Computed values

We ran GGA-PBE on V substituting for W in WGeSi (space group I4mm) (1 in 9) and found that its lattice parameter a is 3.280 Å, its lattice constant c is 8.079 Å, its ⟨d⟩ from the doped site to its 10 NNs is 2.658 Å and its change in cell volume per atom is -0.490 %.
We ran rev-vdW-DF2 on a free-standing 2D crystal of 2H-WTe2 (space group P63/mmc, hexagonal) (3 layers) (remark: doubtful) and found that its hole eff. mass (directional harmonic avg.) is 0.419 m0.
When hexagonal ordered ZrScIn0.5Ga0.5 (space group P-6m2, hexagonal) is calculated with GGA-PBEsol (remark: doubtful), the density of states within about 0.4 eV of the Fermi energy is 1.347 states/eV per atom.
When hexagonal SrCuSb (space group P63/mmc, hexagonal) is calculated with PET-OMAD-S (machine-learned potential), the E_f is -0.71 eV atom⁻¹.
When monoclinic ordered ZnZr0.5Ti0.5O3 (space group C2/m, monoclinic) is calculated with GGA-PBE, the mean interatomic distance between zirconium and its 6 nearest neighbouring atoms is 2.106 Å and the mean interatomic distance between titanium and its 6 nearest neighbouring atoms is 2.006 Å.
We ran PW91 on the (100) surface of orthorhombic Mg3RuC4 (space group Immm, orthorhombic) (8.5 Å film) (remark: doubtful: it includes the strain energy of another functional's geometry) and found that its surface formation energy is 1.21 J m-2.
When trigonal AuCuGe2 (space group P-3m1, trigonal) is calculated with GGA-PBE, the computed energy gap is 0.00 eV.
When CsTiI2Cl (space group P4/mmm) is calculated with GGA-PBEsol, the density of states within about 0.4 eV of the Fermi energy is 0.608 states/eV per atom, the spin polarization near the Fermi level is 97.74 % and the maximum local spin moment is 1.355 Bohr magnetons.
When alpha-TiNBr (space group Pmmn, orthorhombic) is calculated with LDA, the volume per atom is 17.3 Å³/atom. In experiments on TiNBr (Pmmn), the volume is 18.26 Å³/atom (diffraction).
When a free-standing 2D crystal of rhombohedral TiZrPTe2 (space group R3m, rhombohedral) (1 layer) is calculated with PBE+D2, the density of states within about 0.2 eV of the Fermi energy is 0.481 states/eV per atom.
We ran vdW-DF-cx on Br substituting for Se (site 2 of 3) in InGa3TeSe3 (space group P3m1) (1 in 12) and found that its computed widest gap in the density of states around E_F is 0.401 eV and its computed E_LUMO − E_HOMO is 0.000 eV.
We ran PET-MAD-S 1.6 (machine-learned potential) on SnPbSi2Ge4 (space group Pm) and found that its volume per atom is 25.7 Å³/atom.
When an In dopant on a Sn site (In_Sn) in tetragonal Pt6GaSn (space group P4/mmm, tetragonal) (1 in 4) is calculated with GGA-PBE, the lattice parameter a is 4.001 Å, the lattice constant c is 7.992 Å, the ⟨d⟩ from the doped site to its 12 NNs is 2.864 Å and the change in cell volume per atom is -0.155 %.
We ran PBE+D3(BJ) on a sheet of ZrSnSe2Te2 (space group Pm) (1 layer) and found that its average nearest-neighbor distance is 2.756 Å, its thickness excluding van der Waals radii is 3.461 Å, its lattice parameter a is 3.842 Å and its b lattice parameter is 6.956 Å.
When the (11-20) surface of trigonal GaAlNP (space group P3m1, trigonal) (5.2 Å film) is calculated with LDA (remark: doubtful: it includes the strain energy of another functional's geometry), the surface formation energy is 0.93 J m-2.
When the (110) surface of tetragonal CoCu2 (space group I4/mmm, tetragonal) (8.7 Å film) is calculated with RPBE (remark: doubtful: it includes the strain energy of another functional's geometry), the surface formation energy is 1.43 J m-2.
We ran WC on a neutral missing B atom (v_B) (site 2 of 6) in monoclinic B2NP (space group Cm, monoclinic) (24-atom cell, from the pure elements) (remark: doubtful: it includes the strain energy of another functional's geometry) and found that its ΔE_f is 1.85 eV.
When the (010) surface of AgAlSSe (space group Cc) (12.2 Å film) is calculated with GGA-PBEsol, the surface formation energy is 0.42 J m-2.
We ran GGA-PBE on the (001) surface of MoSi2-type Hf2Cu (space group I4/mmm) (11.2 Å film) and found that its average nearest-neighbor distance is 2.802 Å, its film thickness (nucleus to nucleus) is 8.839 Å and its min. internuclear distance is 2.780 Å.
When neutral antisite Al on the Ti sublattice (Al_Ti) in rhombohedral TiAlC2 (space group R-3m, rhombohedral) (28-atom cell) is calculated with GGA-PBE, the mean outward relaxation of the nearest neighbours around the defect is 0.005 Å and the max. displacement of host atoms is 0.023 Å.
When a neutral Ga-on-Al antisite in GaAl3N4 (space group P-43m) (32-atom cell) is calculated with PBE0@PBE, the computed widest gap in the density of states around E_F is 5.249 eV and the computed E_LUMO − E_HOMO is 5.249 eV. Experimentally, Al0.75Ga0.25N (alloy, wurtzite, P63mc) has a band gap of 5.25 eV (film, 300 K, deep-UV photoluminescence).
We ran HSE06@PBE on the (11-20) surface of Al2CO (space group P-6m2) (3.4 Å film) and found that its ionization potential is 6.12 eV.
When the (11-20) surface of trigonal ordered Hg0.25Mg0.75S0.5Se0.5 (space group P3m1, trigonal) (8.3 Å film) is calculated with HSE06@PBE, the computed lowest direct bandgap is 2.951 eV.
When rhombohedral Ba2SrPt3Sb3 (space group R32, rhombohedral) is calculated with GGA-PBEsol, the density is 8.651 g/cm³, the average nearest-neighbor distance is 2.906 Å, the lattice parameter a is 7.838 Å, the lattice constant c is 14.21 Å, the mean interatomic distance between barium and its 12 nearest neighbouring atoms is 3.527 Å and the mean interatomic distance between strontium and its 12 nearest neighbouring atoms is 3.524 Å.